Simulation summary

* calcium chloride, film, in (111) orientation,, roughly 8 Å in thickness, outermost Cl sites occupied by I: DFT-PBEsol valence band maximum below the vacuum level 7.11 eV
* zirconium disulfide, neutral vacancy on the zirconium sublattice (V_Zr) in a sheet, simulation box of 36 atoms: DFT-PBEsol CBM depth below vacuum 5.31 eV
* δ′-dititanium nitride, (110) face, 7.3-Å-thick slab: DFT-PBEsol N(E) within ~0.2 eV of E_F 0.888 states/eV per atom
* cubic rubidium magnesium hydride [Pm-3m, no. 221]: DFT-PBEsol lattice constant a 4.066 Å
* hexagonal Mg2PCl [P-6m2, no. 187], (11-20) face, 11.2-Å-thick slab: PBE0@PBE calculated direct band gap 3.180 eV
* hexagonal SrNaAs [P-62m, no. 189], neutral vacancy on the strontium sublattice (V_Sr), simulation box of 27 atoms: HSE06+D3(BJ) (remark: doubtful) cell spin magnetic moment 2 μB
* rutile tungsten dioxide, (110) face, 3.5-Å-thick slab: DFT-PBEsol mean NN distance 1.959 Å, slab thickness d between the centres of the outermost atoms 2.736 Å, shortest interatomic distance 1.912 Å
* KLiSe [P4/nmm], Ag substituting for Li, 1 in 16: B3LYP+D4 calculated widest gap in the density of states around E_F 3.850 eV, calculated energy gap between occupied and unoccupied states 3.850 eV
* orthorhombic MoW2 [Cmmm, no. 65], (100) face, 9.0-Å-thick slab: DFT-PBEsol workfunction 4.85 eV
* monoclinic Ga3In2P3As2 [Cm, no. 8], neutral vacancy on the phosphorus sublattice (V_P) (next to 1 Ga and 3 In), 30-atom simulation cell, with respect to the elemental phases: DFT-PBE E_form 2.37 eV
* WMoC2 [P-6m2]: DFT (r2SCAN) lattice constant a 2.915 Å, length of lattice vector c 5.663 Å, mass density 12.10 g/cm³, mean NN distance 2.199 Å, shortest interatomic distance 2.199 Å
* monoclinic MoWS4 [Cm, no. 8], 2D form, number of layers: 1: r2SCAN+rVV10 calculated E_gap 1.92 eV; vs experiment: MoWS4 (alloy, P63/mmc): optical gap 1.87 eV (1 layer, reflectance contrast at room temperature)
* 3R-MoS2 [R3m], sheet, 3 layers: HSE06@PBE calculated E_gap 1.57 eV
* α-tungsten diphosphide, (110) face, 5.8-Å-thick slab: DFT (LDA) N(E) within ~0.2 eV of E_F 0.521 states/eV per atom
* zincblende aluminum phosphide [F-43m, no. 216], (110) face, 17.5-Å-thick slab: WC CBM depth below vacuum 4.45 eV
* trigonal HgPbTe2 [P3m1, no. 156]: PET-MAD-S 1.6+D3(BJ) (machine-learned potential) mean atomic volume 38.2 A^3/atom